Simulation summary

According to r²SCAN+rVV10, Li$_2$TlTmCl$_6$ (R-3, rhombohedral) has a nearest neighbours (Li–Cl) of 2.52 Å, a nearest neighbours (Tm–Cl) of 2.59 Å and a nearest neighbours (Tl–Cl) of 3.18 Å.

At the r²SCAN+U level, MnIrAsO$_6$ (P-31c, trigonal) shows a magnetisation of 0.36 T and a spin polarisation at Fermi level of 100 %.

According to r²SCAN shifted to the HSE06 gap, RbPbIO$_6$ (P6$_3$22, hexagonal) has a refractive index at long wavelengths of 1.81, an electronic permittivity of 3.29, a refractive index at 589 nm of 1.86, a birefringence at long wavelengths of 0.106, a birefringence at 589 nm of 0.122 and a Abbe number of 21.

According to HSE06, Pr$_2$ZnPdO$_6$ (P2$_1$/c, monoclinic) (remark: 4f levels left out) has a calculated least direct gap of 2.96 eV.

At the r2SCAN level, Ba$_5$Ga$_2$Al$_3$Sn (P-6m2, hexagonal) shows a mean Bader charge (Ba) of 1.09 e, a mean Bader charge (Ga) of -1.53 e, a mean Bader charge (Al) of -0.08 e and a mean Bader charge (Sn) of -2.14 e.

At the r2SCAN level, Yb$_2$(CN$_2$)$_3$ (R-3c, rhombohedral) shows a net magnetic moment of 0.18 μB/atom.

According to r²SCAN+rVV10, TlTmSe$_2$ (R-3m, rhombohedral) has a formation energy of -1.60 eV/atom.

According to r²SCAN+rVV10, C$_6$H$_3$Cl$_2$OTl (P2$_1$/c, monoclinic) has a volume of 14.0 Å³/atom. Experiment gives C6H3Cl2OTl (P21/c) a volume of 14.44 Å³/atom (100 K, diffraction).

According to r2SCAN, Co$_6$ZnGa$_5$ (Cmmm, orthorhombic) has a net magnetic moment of 0.00 μB/atom.

According to r²SCAN+rVV10, Zr2TeSe2 (Immm) has an interband ε2 (3 eV) of 7.3 and an interband ε2 (5 eV) of 7.7.

According to r²SCAN+rVV10, C2H5IN6PbS (P21/c) has a bulk over shear modulus of 2.67, a longitudinal sound speed of 3.00 km/s, a transverse sound speed of 1.50 km/s, a mean sound speed of 1.68 km/s, a Debye temperature of 210 K and a minimum lattice thermal conductivity of 0.59 W/(m K).

According to r2SCAN, Sc$_3$Ru$_3$Ge$_2$P (P-62m, hexagonal) has a resistivity times mean free path along worst axis of 274 ×10⁻¹⁶ Ω m².

At the r2SCAN level, SrZn2InGa (Imm2) shows a nearest neighbours (Zn–Ga) of 2.50 Å, a nearest neighbours (Zn–In) of 2.69 Å, a nearest neighbours (Zn–Zn) of 2.70 Å and a nearest neighbours (Sr–Ga) of 3.35 Å.

At the r2SCAN level, Y$_3$Rh$_2$Ge$_4$ (C2/m, monoclinic) shows a shear modulus of 54.8 GPa, a Young's modulus of 140 GPa, a Poisson ratio of 0.28, a density of 7.13 g/cm³, a hydrostatic bulk modulus of 106 GPa and a universal anisotropy index of 0.63.

According to r2SCAN, Ti$_3$NiPt$_2$GaAl$_2$ (Amm2, orthorhombic) has a quadrupole coupling size (Ga) of 17.4 MHz, a highest NQR line (Ga) of 8.88 MHz, a field gradient Vzz (Al) of 1.22 ×10²¹ V/m², a field gradient's asymmetry (Al) of 0.33, a quadrupole coupling size (Al) of 4.32 MHz and a highest NQR line (Al) of 1.27 MHz.

According to r2SCAN, B2 ScRu (Pm-3m, cubic) has a mean Bader charge (Sc) of 1.48 e and a mean Bader charge (Ru) of -1.48 e.